With DFT-r2SCAN, we obtain for the (1 0 0) surface of SrVO<sub>2</sub>(PO<sub>4</sub>) [P2<sub>1</sub>/c, monoclinic] (outermost layer O, subsurface O and VP, from the bulk band edges) a conduction band minimum below the vacuum level of 5.77 eV. Calculations on a vanadium substitutional on hafnium in KHfS<sub>2</sub>F [P2<sub>1</sub>/m, monoclinic] with r2SCAN with HSE06 band edges yield a number of singly occupied orbitals in the +1 charge state of 0.00, a number of singly occupied orbitals in the 0 charge state of 1, a number of singly occupied orbitals in the -1 charge state of 2 and a number of singly occupied orbitals in the -2 charge state of 3. With DFT-HSE06, we obtain for the carbon–magnesium complex (CO–MgSi) in α-quartz SiO<sub>2</sub> (remark: C_O–Mg_Si(+1) may not be converged) a binding energy of the complex (> 0 is attractive) for C<sub>O</sub><sup>••</sup> + Mg<sub>Si</sub>′ ⇌ (C<sub>O</sub>-Mg<sub>Si</sub>)<sup>•</sup> of 7.66 eV. With DFT-HSE06, we obtain for a tantalum self-interstitial (Ta<sub>i</sub>) in wolframite-type ScTaO<sub>4</sub> (remark: further charges may be stable) a (−2/−3) triple acceptor level above the valence band of 5.37 eV and a (−2/−3) triple acceptor level below the conduction band of 0.45 eV. Calculations on C15 CaAl<sub>2</sub> (1 0 0) [Fd-3m, cubic] (outermost layer half a plane of Al, subsurface Ca) with DFT-r2SCAN yield a shift of the outer Al atoms toward the vacuum, relative to the slab midplane of -0.18 Å. Calculations on N on O's site in Y2MoO3(SeO3)3 [P-1] (site 2i at 0.08 0.6 0.38, in the growth that favours it most) with r2SCAN with HSE06 band edges yield a defect formation energy E^f for a mid-gap Fermi level of 4.12 eV. Calculations on the sulfur–lithium complex (S<sub>O</sub>–Li<sub>i</sub>) in m-HfO<sub>2</sub> with DFT-r2SCAN (remark: S_O–Li_i(+5) may not be converged; a level of S_O–Li_i may be missing) yield a (+5/+3) transition level above the valence band of 0.53 eV. With DFT-r2SCAN, we obtain for a self-trapped electron in SiB3 [Imma] (remark: no self-trapped carrier was found) a polaron self-trapping energy of 0.00 eV. Calculations on Sc<sub>3</sub>SiS<sub>2</sub> (0 0 1) [Immm, orthorhombic] (outermost layer ScS, subsurface ScSi) with DFT-r2SCAN yield a shift of the outer Sc atoms toward the vacuum, relative to the slab midplane of -0.18 Å and a shift of the outer S atoms toward the vacuum, relative to the slab midplane of 0.04 Å. Calculations on Mg<sub>2</sub>CdZn<sub>2</sub>Se<sub>5</sub> (1 0 0) [Imm2, orthorhombic] (outermost layer Mg<sub>2</sub>CdZn<sub>2</sub>Se<sub>5</sub>, subsurface Mg<sub>2</sub>CdZn<sub>2</sub>Se<sub>5</sub>) with r2SCAN+rVV10 yield a mean in-plane tensile surface stress of 0.2 N/m. With DFT-r2SCAN, we obtain for VCr<sub>2</sub>AlB<sub>4</sub> (0 1 0) [Pmmm, orthorhombic] (outermost layer AlB<sub>4</sub>, subsurface VCr<sub>2</sub>) a work function of 4.94 eV. With DFT-r2SCAN, we obtain for K2NiF4-type Ba<sub>2</sub>ZrO<sub>4</sub> (0 0 1) (outermost layer O, subsurface Ba, from the bulk band edges) an ionization potential of 3.95 eV. Calculations on Sb<sub>2</sub>Se<sub>3</sub> (1 1 0) [Fdd2, orthorhombic] (outermost layer SbSe, subsurface Se, from the bulk band edges) with r2SCAN+rVV10 yield an ionization potential of 4.55 eV. As measured, Sb2Se3 (orthorhombic, Pbnm setting, Pnma) has an ionisation energy of 5.13 eV ((100) face, XPS valence band edge and secondary electron cut-off). With DFT-r2SCAN, we obtain for the (100) surface of gamma-Ca2SiO4 [Pnma] (ending in Ca over 2 O) a surface formation energy of 1.09 J/m2. With DFT-r2SCAN, we obtain for the (100) surface of L12 TiPt3 [Pm-3m] (ending in half a plane of Pt over TiPt) a mean in-plane tensile surface stress of 2.4 N/m. Calculations on a vacant bismuth site (VBi) in Sr<sub>4</sub>Bi<sub>2</sub>O [I4/mmm, tetragonal] with r2SCAN+rVV10 with HSE06 band edges (remark: By its imaginary polar vibration the perfect crystal would distort at 0 K, and these numbers are for the undistorted form) yield a PL FWHM (300 K, electron capture, initial charge +2) of 0.36 eV. With r2SCAN+rVV10 with HSE06 band edges, we obtain for interstitial Cu in CuInTe2 [I-42d] (in the growth that favours it most) a defect formation energy E^f for a mid-gap Fermi level of 1.21 eV. Calculations on a dilute Mg dopant in TiV<sub>3</sub>N<sub>4</sub> [Pm-3m, cubic] with DFT-r2SCAN (remark: it replaces V; with a chemical potential of -1.68 eV for the replaced atom) yield a heat of solution ΔH<sub>sol</sub> from the pure element of -1.77 eV. Calculations on NiBi<sub>2</sub> (1 0 0) [C2/m, monoclinic] (outermost layer Bi, subsurface Bi and Ni) with DFT-r2SCAN yield a cleavage energy per unit area of 23.0 meV Å⁻² and a mean in-plane tensile surface stress of 0.3 N/m. With DFT-HSE06, we obtain for the (001) surface of Cu4TiS4 [I-42m] (ending in Cu over 2 S, from the bulk band edges) a conduction band minimum below the vacuum level of 4.42 eV. Calculations on the oxygen–oxygen complex (OC–OC) in 4H-SiC [P6<sub>3</sub>mc, hexagonal] with DFT-HSE06 (remark: O_C–O_C(+4) may not be converged) yield a binding energy of the complex (> 0 is attractive) for O<sub>C</sub><sup>••</sup> + O<sub>C</sub><sup>••</sup> ⇌ (O<sub>C</sub>-O<sub>C</sub>)<sup>••••</sup> of -1.59 eV. With r2SCAN with HSE06 band edges, we obtain for S vacancy in stannite CuZn2InS4 [I-42m] (remark: further charges may be stable) a (+2/0) transition level above the valence band of 0.53 eV and a (+2/0) transition level below the conduction band of 1.51 eV. With DFT-r2SCAN, we obtain for MgTi<sub>3</sub>V<sub>5</sub>O<sub>16</sub> [P1, triclinic] an average volume per atom of 10.8 Å3/atom. Calculations on a neutral vacant copper site (VCu) in BaCuF<sub>6</sub> [R-3m, rhombohedral] (Cu-rich) with DFT-r2SCAN (remark: Another defect let the crystal relax to a form that is 7 meV per atom lower, so the crystal may be unstable, though in a metal so small a gain may come from the sampling of k-points) yield a formation enthalpy of 10.21 eV.